HfSn₃O₈ (space group P2/m) / HSE06@PBE / theoretical largest gap near E_F 3.045 eV / theoretical energy separation between the highest filled and lowest empty states 3.045 eV
ordered GaAs₀.₇₅P₀.₂₅ (space group P4̄3m) / HSE06@PBE / theoretical largest gap near E_F 1.592 eV / theoretical energy separation between the highest filled and lowest empty states 1.592 eV [measured: GaAs0.75P0.25 (alloy, F-43m): band gap 1.72 eV (film, photoluminescence)]
Ga₄Te₂SeS (space group P3m1), neutral sulfur vacancy defect, 32-atom supercell / HSE06@PBE / theoretical largest gap near E_F 0.520 eV / theoretical energy separation between the highest filled and lowest empty states 0.520 eV
PbBi₂TiO₆ (space group R3), neutral bismuth vacancy defect (site 1 of 2), 30-atom supercell / vdW-DF-C09 / theoretical largest gap near E_F 1.228 eV / theoretical energy separation between the highest filled and lowest empty states 0.000 eV
Mg₂CdZn₃O₆ (space group P3m1), fluorine incorporated on the oxygen sublattice (site 3 of 6), 1 in every 18 substituted / PBE+D3(BJ) / theoretical largest gap near E_F 0.357 eV / theoretical energy separation between the highest filled and lowest empty states 0.000 eV
β-silicon nitride (space group P6₃/m), neutral nitrogen vacancy defect (site 1 of 2), 28-atom supercell / DFT-HSE06 / theoretical largest gap near E_F 3.023 eV / theoretical energy separation between the highest filled and lowest empty states 0.000 eV / net spin magnetisation per cell 1 μB / maximum local spin moment 0.109 μB [measured: undoped Si3N4 (amorphous): band gap 5.0 eV (approximate value)]
K₂CaC₂O₆ (space group R3̄m), barium incorporated on the potassium sublattice, 1 in every 8 substituted / DFT (LDA) / theoretical largest gap near E_F 4.118 eV / theoretical energy separation between the highest filled and lowest empty states 0.000 eV
Ba₂ZrSnO₆ (space group P4/mmm) / PBE0 / theoretical largest gap near E_F 5.686 eV / theoretical energy separation between the highest filled and lowest empty states 5.686 eV [measured: BaZr0.5Sn0.5O3 (alloy, Pm-3m): band gap 4.2 eV (UV-vis diffuse reflectance at room temperature)]
MnS (space group Cmc21), neutral Mn interstitial, 32-atom cell / DFT-HSE06 (remark: doubtful) / theoretical largest gap near E_F 1.411 eV
rock-salt barium telluride (space group Fm3̄m) / DFT-PBEsol / theoretical largest gap near E_F 1.462 eV / theoretical energy separation between the highest filled and lowest empty states 1.462 eV
WMoS₂Se₂ (space group P3m1) / HSE06@PBE / theoretical largest gap near E_F 1.156 eV / theoretical energy separation between the highest filled and lowest empty states 1.156 eV [measured: WMoS2Se2 (alloy, P63/mmc): optical gap 1.74 eV (nanostructure, UV-Vis absorbance)]
ScGa₂AlO₆ (space group R3), neutral aluminum on the scandium site, 40-atom supercell / B3LYP / theoretical largest gap near E_F 5.975 eV / theoretical energy separation between the highest filled and lowest empty states 5.975 eV
ordered MoS₁.₅Se₀.₅ (space group P3̄m1) / PBE+D3(BJ) / theoretical largest gap near E_F 0.383 eV / theoretical energy separation between the highest filled and lowest empty states 0.383 eV [measured: MoS1.5Se0.5 (alloy, P63/mmc): optical gap 1.79 eV (1 layer, photoluminescence)]
BiSbN₂F₂ (space group C2/c) / PBE+D3 / theoretical largest gap near E_F 1.862 eV / theoretical energy separation between the highest filled and lowest empty states 1.862 eV
stishovite (silica) (space group P4₂/mnm) / WC / theoretical largest gap near E_F 4.795 eV / theoretical energy separation between the highest filled and lowest empty states 4.795 eV [measured: optical gap 8.75 eV (single crystal, 290 K, optical absorption threshold)]
Al8P3As2Sb3 (space group P3m1) / DFT-r2SCAN / theoretical largest gap near E_F 0.533 eV / theoretical energy separation between the highest filled and lowest empty states 0.533 eV
silver nitrite (AgNO₂) (space group Imm2) / DFT-r2SCAN / theoretical largest gap near E_F 1.338 eV / theoretical energy separation between the highest filled and lowest empty states 1.338 eV
Pb₅Sn₂S₄Se₃ (space group Imm2) / DFT-r2SCAN / theoretical largest gap near E_F 0.202 eV / theoretical energy separation between the highest filled and lowest empty states 0.202 eV
gallium arsenide (GaAs) (space group I4̄m2), -3% biaxial strain in the (001) plane / PBE+D3 / theoretical largest gap near E_F 0.492 eV / theoretical energy separation between the highest filled and lowest empty states 0.492 eV [measured: unstrained GaAs (phase not stated): band gap 1.42 eV (298 K, direct, intrinsic)]
LiMnNbO₄ (space group P4₃22), neutral lithium vacancy defect, 28-atom supercell / PBE+U / theoretical largest gap near E_F 2.387 eV / theoretical energy separation between the highest filled and lowest empty states 0.000 eV
BiSbSeTe₂, zinc incorporated on the antimony sublattice in a sheet, 14.3% Zn-doped / DFT-HSE06 / theoretical largest gap near E_F 1.061 eV / theoretical energy separation between the highest filled and lowest empty states 0.092 eV / maximum local spin moment 0.040 μB
chalcopyrite MgSnAs2 (space group I-42d), neutral As vacancy, 32-atom cell / DFT-HSE06 / theoretical largest gap near E_F 0.571 eV / theoretical energy separation between the highest filled and lowest empty states 0.298 eV / maximum local spin moment 0.102 μB
bismuth oxysulfide (Bi₂O₂S) (space group I4/mmm), neutral bismuth vacancy defect, 25-atom supercell / DFT-HSE06 / theoretical largest gap near E_F 1.590 eV / theoretical energy separation between the highest filled and lowest empty states 0.000 eV / net spin magnetisation per cell 3 μB / maximum local spin moment 0.351 μB
SiGe5N8 (space group Cc), neutral Ge vacancy (site 3 of 5), 28-atom cell / DFT-PBEsol / theoretical largest gap near E_F 1.776 eV / theoretical energy separation between the highest filled and lowest empty states 0.000 eV